Compound	Space group	System	Theory	Remark	top zone-centre optical mode [cm^-1]	expt.
monoclinic hafnium germanate	P2₁/m	-	DFT-PBE	without LO-TO splitting	853	-
WZ indium monophosphide	-	(0001) plane strained biaxially by +1%	PBE+D3(BJ)	without LO-TO splitting	323	unstrained InP (zinc blende, F-43m): highest zone-centre phonon = 305 cm⁻¹ (single crystal, 300 K, Raman scattering)
hcp scandium	P6₃/mmc	-	DFT-PBEsol	without LO-TO splitting	235	highest zone-centre phonon = 230.5 cm⁻¹ (inelastic neutron scattering)
rock salt caesium chloride	-	at a pressure of 2 GPa	PBE+D3(BJ)	without LO-TO splitting	126	CsCl (Pm-3m): highest zone-centre phonon = 101 cm⁻¹ (film, far-infrared transmission)
BaSrF4	P4/mmm	-1% biaxial strain in the (100) plane	DFT-PBE	without LO-TO splitting	331	-
orthorhombic AgAlSSe	I2₁2₁2₁	-	MACE-MPA-0 (machine-learned potential)	without LO-TO splitting	399	-
hexagonal GaInS₂	P6̄m2	-	DFT (LDA)	without LO-TO splitting	351	-
elemental silicon	-	-	DFT-PBEsol	without LO-TO splitting	509	highest zone-centre phonon = 523 cm⁻¹ (298 K, Raman scattering)